1. ZrSe3 (zirconium triselenide) (P2_1/m, monoclinic), (001) biaxial strain, ε = +1%: rev-vdW-DF2 median energy of the optical transitions 3.478 eV, energy relative to the unstrained cell 1.651 meV/atom, mean in-plane stress, positive in tension 1.157 GPa
2. Sr2SnO4 (P42/ncm), +3.6% biaxial strain in the (001) plane, other dimensions held: LC-ωPBE calculated band gap 9.4 eV [experiment: unstrained Sr2SnO4 (Cmce): optical gap = 4.6 eV (roughly, at an unstated temperature, by optical absorption)]
3. Ge4SeTe3 (Cm, monoclinic), shear strain of +3.6% between the [010] and [001] directions: PET-MAD-S 1.6 (machine-learned potential) energy relative to the unstrained cell 5.148 meV/atom, shear stress 1.695 GPa
4. Ca2AlGaN2 (Ima2, orthorhombic): PET-MAD-S 1.6 (machine-learned potential) volume 16 Å³ per atom
5. L21 TiCo2Al: TM density of states within about 0.2 eV of the Fermi level 0.352 states/eV per atom, mean Fermi velocity 3.760 10⁵ m/s, spin polarisation near the Fermi level 99.88 %, largest spin moment on one atom 0.656 μB [experiment: ordered moment = 0.35 μB (for Co)]
6. W2MoCo2Ni7 (C2/m, monoclinic), (010) biaxial strain, ε = -3%: r2SCAN calculated band gap 0.0 eV
7. Be3HgS4 (P-43m, cubic), keeping the Be3HgSe4 lattice: PBEsol mean electron effective mass 0.19 electron masses
8. SnSiO4 (P63): MACE-MPA-0+D3(BJ) (machine-learned potential) volume 19 Å³ per atom
9. Cu2Ge2PBi3 (C2): r2SCAN density of states within about 0.2 eV of the Fermi level 0.214 states/eV per atom
10. Ti3Mo2Al (P4/mmm, tetragonal): PBEsol formation energy -0.2 eV per atom
11. CdMn3Se2Te2 (R3m, rhombohedral), keeping the CdZn3Se2Te2 lattice: HSE06 calculated band gap 1.0 eV
12. V2AgO6 (P-1, triclinic): LDA+U net magnetic moment 0.0 μB per atom
13. 4H-carborundum (P6_3mc, hexagonal), shear strain of +3% between the [1-100] and [11-20] directions: MS2 hole mass (harmonic mean over directions) 0.684 m_e [experiment: unstrained SiC (4H, P63mc): hole mass = 1 m_e (density-of-states)]
14. CO2 (carbon dioxide) (P4_2/mnm, tetragonal), under an applied pressure of 2 GPa: LDA volume 11 Å³ per atom [experiment: CO2 (Pa-3) at ambient pressure: volume = 14.82 Å³/atom (150 K, diffraction)]
15. La4NiPt3Sn2 (Cm, monoclinic), +2% equibiaxial strain in (010), other strain components zero: r2SCAN+rVV10 density of states within about 0.2 eV of the Fermi level 0.665 states/eV per atom
16. ScIr2Co (P4/mmm, tetragonal): PBEsol+DMFT largest lasting moment of a d shell in the paramagnet 0.536 μB, largest instantaneous moment of a d shell 1.554 μB, mass enhancement of the quasiparticles 1.402
17. HfSTe (F-43m, cubic): HSE06 calculated band gap 0.3 eV
18. Ir3Pb4 (R-3m, rhombohedral), keeping the Ir3Sn4 lattice: optPBE-vdW calculated band gap 0.0 eV
19. GeSn5N8 (F-43m): PBEsol shear modulus (Hill average) 107.4 GPa, Young's modulus (Hill average) 269.4 GPa, elastic constant C11 284.3 GPa, elastic constant C12 131.4 GPa, elastic constant C44 134.9 GPa
20. Ru6In5P (Immm, orthorhombic): HSE06 density of states within about 0.4 eV of the Fermi level 0.425 states/eV per atom
21. Cr2OSBr2 (Pmmn, orthorhombic), under an applied pressure of 0.5 GPa: HSE06 largest spin moment on one atom 3.058 μB
22. VSi2 (vanadium disilicide) (I4/mmm, tetragonal): r2SCAN+D3(BJ) volume 12 Å³ per atom [experiment: VSi2 (P6422): volume = 12.82 Å³/atom (diffraction)]
23. TiSiC2 (P63mc), +1.2% shear strain between [0001] and [11-20]: r2SCAN calculated smallest direct gap 1.294 eV
24. Mg3Al2P4 (C2/c, monoclinic), under an applied pressure of 6 GPa: HSE06 volume 18 Å³ per atom